Q: What does SevenNet-0 (machine-learned potential) give for Cd3HgZnS5 (space group R3m)?
A: The atomic volume is 25.2 Å³/atom.

Task: estimate the LDA result for CO2-III (space group Cmce) (at 8 GPa).
Answer: atomic volume 9.7 Å³/atom
As measured, CO2 (Pa-3) at ambient pressure has a volume of 14.82 Å³/atom (150 K, diffraction).

Task: estimate the PBEsol result for orthorhombic Ga₂Os (space group Fddd).
Answer: atomic volume 14.0 Å³/atom

Task: estimate the PBEsol result for ZrTiN2 (space group C2/m).
Answer: atomic volume 10.6 Å³/atom

Q: What does r2SCAN-L give for tetragonal AlNi₃Si₂ (space group P4/mmm) (at 2.5 GPa)?
A: The atomic volume is 11.1 Å³/atom.

Task: estimate the PBEsol result for orthorhombic MgSiB₄ (space group Pmmm).
Answer: atomic volume 8.9 Å³/atom

Task: estimate the LDA result for orthorhombic Cu₃AuLi₄ (space group Pmm2).
Answer: atomic volume 13.0 Å³/atom

Q: What does EAM (force field) give for orthorhombic Al₂NiCo (space group Pmma)?
A: The atomic volume is 11.4 Å³/atom.